## Zr3TiN4 (R-3m)
r2SCAN results
Drude plasma frequency: 7.0 eV
root mean square electron velocity on the Fermi surface: 0.79 ×10⁶ m/s
electron–phonon coupling-weighted log-average phonon energy ħω_log: 29 meV
Allen–Dynes root-mean-square phonon frequency ω2: 37 meV
λ⟨ω²⟩: 1200 meV²
phonon energy at which the cumulative electron-phonon coupling λ(ω) reaches half its total: 26 meV

## Ta (P-421m)
r2SCAN results
Drude plasma frequency: 1.9 eV
root mean square electron velocity on the Fermi surface: 0.16 ×10⁶ m/s
D(EF) including both spins: 0.91 per eV per atom
Eliashberg coupling constant λ: 0.65
transport electron-phonon coupling constant: 0.67
median phonon energy weighted by α_tr²F(ω)/ω: 13 meV
lab value: Ta (Im-3m): plasma energy = 7.2 eV (295 K, Drude fit), electron–phonon coupling constant = 0.69 (tunnelling)